Formula, Symmetry, measured, Theory, Atomic volume [Å3/atom]
Mg₂ZnCdTe₄, I-4, -, HSE06 hybrid DFT, 32.8
Nb₆Mo₂CoNi₃Cu₄, Fmm2, -, DFT (PBEsol), 14.1
Ir₂Rh₃Pt₂, C2/m, -, HSE06 hybrid DFT, 14.1
Cu₄Cd₂SnSiS₂Se₆, Cm, -, PET-OMAD-S+D3(BJ) (machine-learned potential), 21.3
Fe3In, P63/mmc, -, r2SCAN meta-GGA, 14.1
Pt3TeS5, Cm, -, r2SCAN+D3(BJ), 19.8
YbAuIn, P-62m, volume = 23.02 Å³/atom (diffraction), PET-OMat-S (machine-learned potential), 22.4
CdHg4S2Te3, Cm, -, PET-MAD-S 1.6 (machine-learned potential), 31.6
SrAlP2O8, C2/m, -, DFT (PBEsol), 12.4
L12 TiPd₃, -, volume = 13.94 Å³/atom (diffraction), DFT (PBEsol), 14.5
V₄Ru₈Ga₃Si, Pmmm, -, DFT (PBEsol), 13.1
SrZnOTe, Cmc2₁, -, r2SCAN meta-GGA, 23.7